Computed values

With PBE0@PBE, we obtain for orthorhombic ZnSiN2 (space group Pna21) (+1% biaxial strain in the (001) plane) a calculated electronic band gap of 5.41 eV.
Calculations on clinopyroxene MgGeO3 (space group #15) with PBE yield a calculated electronic band gap of 2.50 eV. In the lab, MgGeO3 (Pbca) shows an optical gap of 5.68 eV (polycrystal, 295 K, diffuse reflectance).
With r2SCAN, we obtain for Cu2V3S6Te (space group #189) a calculated electronic band gap of 0.00 eV.
Calculations on α-GaAsO4 (space group P3121) (-1.5% biaxial strain in the (11-20) plane) with PBE0@PBE yield a calculated electronic band gap of 5.69 eV.
With HSE06, we obtain for Sc2O3 (space group R-3c) (+1% uniaxial strain along [0001]) a calculated electronic band gap of 6.08 eV. As measured, unstrained Sc2O3 (Ia-3) has a band gap of 6.3 eV.
Calculations on BaZrTe3 (space group #194) with HSEsol yield a calculated electronic band gap of 0.00 eV.
Calculations on SiO2 (space group #33) (+3.6% uniaxial strain along [010], other dimensions held) with HSE06@PBE yield a calculated electronic band gap of 7.42 eV. Experimentally, unstrained SiO2 (phase not stated) has a band gap of 8.8 eV (approximate value).
With HSE06, we obtain for CaAl2Si2-type BaMg2As2 (space group #164) a calculated electronic band gap of 1.68 eV.
With PBE0@PBE, we obtain for ordered Hg0.5Zn0.5S (space group #8) (-0.75% biaxial strain in the (010) plane) a calculated electronic band gap of 2.19 eV.
Calculations on a two-dimensional crystal of CdPSe3 with PBEsol yield a calculated electronic band gap of 1.42 eV.
With r2SCAN, we obtain for Co3Ni3Sn4S4 (space group #8) a calculated electronic band gap of 0.00 eV.
Calculations on Ga2AlP2N (space group P3m1) with PBE0 yield a calculated electronic band gap of 0.52 eV.